At the TPSS level, Sn2K [Fd-3m, No. 227] shows a volume per atom of 32 Å^3/atom.
At the DFT (PBEsol) level, NbTaO5 [Pm, No. 6] (-1.5% biaxial strain in the (001) plane) shows a distance from Nb to its farthest first-shell neighbor of 2.255 Å and a strain perpendicular to the (001) plane of 0.998 %.
According to rev-vdW-DF2, WSe3 (tungsten triselenide) [Pm-3m, No. 221] has a calculated energy gap of 0.0 eV.
At the DFT (PBE) level, NiHoSi [Pnma, No. 62] shows a lattice constant a of 6.827 Å, a lattice parameter b of 4.149 Å and a lattice constant c of 7.118 Å.
At the PET-MAD-S 1.6 (machine-learned potential) level, SnSiGe2 [P3m1, No. 156] (+2.4% uniaxial strain along [1-100]) shows an E_strain of 3.713 meV/atom and a σ_uniaxial (tensile > 0) of 2.030 GPa.
At the r2SCAN meta-GGA level, TiNi2Sb [P63/mmc] shows a density of states N(E) averaged over approximately E_F ± 0.2 eV of 0.683 states/eV per atom.
At the DFT (PBE) level, Mg2Zn2SeTe3 [R3m] shows a directional harmonic mean hole mass ⟨1/m_h*⟩⁻¹ of 0.277 m_0.
According to DFT (PBE), HfPbNSb [P3m1, No. 156] has a theoretical density of 9.059 g/cm³, an average nearest-neighbour interatomic distance of 2.463 Å, a lattice constant a of 3.477 Å, a lattice constant c of 9.127 Å and an average Hf-site bond length (3 nearest neighbors) of 2.055 Å.
At the GFN1-xTB (tight binding) level, MoWS4 [P-6m2, No. 187] (remark: doubtful: it relaxed to a cell whose proportions differ from the given one's by over 8%) shows a calculated direct gap E_g,dir of 1.122 eV. Experiment gives MoWS4 (alloy, P63/mmc) a smallest direct gap of 1.92 eV (80 K, reflectance).
At the DFT (PBE) level, WHf4N5 [I4/mmm, No. 139] shows an enthalpy of formation of -1.4 eV per atom.
According to PBE+D4, InGaN2 [P-4m2] (+0.5% biaxial strain in the (001) plane) has a calculated direct gap E_g,dir of 0.303 eV. As measured, In0.5Ga0.5N (alloy, wurtzite, P63mc) has a band gap of 1.75 eV (film, 295 K, optical absorption).
At the DFT (PBEsol) level, paraelectric LN (at 2.5 GPa) shows a calculated direct gap E_g,dir of 2.673 eV. As measured, LiNbO3 (R3c) at ambient pressure has a smallest direct gap of 4.0 eV (single crystal, 298 K, direct transition).
At the HSE06 hybrid DFT level, a sheet of GeSSe (-1.2% uniaxial strain in its plane, at right angles to a shortest lattice vector) shows a calculated direct gap E_g,dir of 1.367 eV.
At the r2SCAN+D4 level, ZnAl2SiO6 [P-3m1] shows an electron band mass of 0.45 m_0.
At the DFT-LDA level, Al2Ga3P4As [Cm, No. 8] (+3% uniaxial strain along [001], other dimensions held) shows a directional harmonic mean hole mass ⟨1/m_h*⟩⁻¹ of 0.224 m_0.
At the DFT-LDA level, AlGaN2 [P4/mmm, No. 123] (remark: doubtful: it includes the strain energy of another functional's geometry) shows an enthalpy of formation of -1.0 eV per atom.
According to HSE06 hybrid DFT, Sn2LaKO6 [Pmm2, No. 25] has a calculated direct gap E_g,dir of 3.210 eV.
At the DFT (PBEsol) level, NbTaC2 [P4/mmm] (remark: without LO-TO splitting) shows a top zone-centre optical mode of 612 cm⁻¹.
At the r2SCAN+rVV10 level, ScGeBi3Se7 [P3m1] (+3.6% shear strain between [0001] and [11-20]) shows a calculated direct gap E_g,dir of 0.903 eV.
According to GW (G0W0 from LDA), KF (potassium fluoride) [Fm-3m, No. 225] has a calculated direct gap E_g,dir of 10.20 eV. In experiments on it, the band gap is 11.0 eV (rock-salt, approximate).
According to PBE0, Cd4Te3Se [P-43m, No. 215] has a calculated energy gap of 2.1 eV.
According to r2SCAN meta-GGA, Sn3Si3C2Ge4 [Pmm2] has a volume per atom of 20 Å^3/atom.
At the rVV10 level, SnGeS2 [Pmc21] shows a calculated direct gap E_g,dir of 1.343 eV.
According to r2SCAN+rVV10, RhRu5 [C2/m, No. 12] (+2.4% biaxial strain in the (001) plane) has a calculated energy gap of 0.0 eV.